r2SCAN0 run on PbFe₁₂O₁₉ (space group #194) finished: lattice constant a = 5.865 Å, lattice constant c = 22.916 Å [observed: a = 5.889, c = 23.07 Å]
PBEsol run on layered LiCoO2 (space group R-3m) finished: lattice constant a = 2.817 Å, lattice constant c = 13.807 Å [observed: a = 2.817, c = 14.045 Å (layered rhombohedral)]
r2SCAN+D3 run on BaGa₂Ge₂O₈ (space group #14) finished: lattice constant a = 8.796 Å, lattice constant b = 9.919 Å, lattice constant c = 9.282 Å, cell angle β = 90.28 degrees
B3LYP run on pyrite-type MnSe₂ finished: lattice constant a = 6.565 Å [observed: a = 6.43 Å (cubic)]
vdW-DF-cx run on Cu₂MnAl Heusler alloy (space group #225) finished: lattice constant a = 5.869 Å [observed: a = 5.9 Å]
r2SCAN+D4 run on scheelite-type PbWO₄ finished: lattice constant a = 5.483 Å, lattice constant c = 12.008 Å [observed: a = 5.45, c = 12.03 Å (H0_4)]
LDA run on K₂ZnSn₂Se₆ (space group #130) finished: lattice constant a = 7.939 Å, lattice constant c = 19.223 Å [observed: a = 8.151, c = 19.57 Å (293 K, diffraction)]
revPBE run on rhombohedral BiFeO₃ (space group #161) finished: lattice constant a = 5.664 Å, lattice constant c = 14.275 Å [observed: a = 5.579, c = 13.869 Å (298 K, diffraction)]